Computed values

When InAl3As4 (P-43m) is calculated with DFT-LDA, the volume per atom is 23.5 Å^3/atom. In the lab, Si (Ia-3) shows a volume of 18.26 Å³/atom (diffraction). When silicon-III is calculated with LAK, the volume per atom is 18.7 Å^3/atom. We ran PET-OMAD-S (machine-learned potential) on WSi3O8 (C2) (uniaxially strained by +1% along [001]) and found that its volume per atom is 16.4 Å^3/atom. When CrTiHf2N4 (P2/m) (under biaxial strain of +1.5% in the (100) plane) is calculated with DFT (PBE), the volume per atom is 10.7 Å^3/atom. Measurements on unstrained Cu2HgSnSe4 (I-42m) find a volume of 24.25 Å³/atom (diffraction). When Cu2HgSnSe4 (I-4) (-2% biaxial strain in the (001) plane) is calculated with DFT (PBE), the volume per atom is 25.2 Å^3/atom. When KLuS2 (R-3m) at ambient pressure is measured, the volume is 24.61 Å³/atom (301 K, diffraction). When KLuS2 (R-3m) (at 0.5 GPa) is calculated with DFT (PBEsol), the volume per atom is 23.8 Å^3/atom. When AlAgRe2 (P4/mmm) is calculated with DFT (PBE), the volume per atom is 15.2 Å^3/atom. We ran MACE-MPA-0 (machine-learned potential) on W4HfC5 (P-6m2) and found that its volume per atom is 10.7 Å^3/atom. When NiCoW2 (Pmmm) is calculated with DFT (r2SCAN), the volume per atom is 13.0 Å^3/atom. As measured, unstrained ZnAl2O4 (Fd-3m) has a volume of 9.44 Å³/atom (diffraction). When zinc aluminate spinel (Fd-3m) (under biaxial strain of +2.4% in the (001) plane) is calculated with SevenNet-0 (machine-learned potential), the volume per atom is 10.0 Å^3/atom. We ran DFT (r2SCAN) on Nb2MoRu9 (P4/mmm) and found that its volume per atom is 14.4 Å^3/atom. When Ga4P3Sb (Amm2) (+1.5% uniaxial strain along [100]) is calculated with RPBE, the volume per atom is 24.4 Å^3/atom.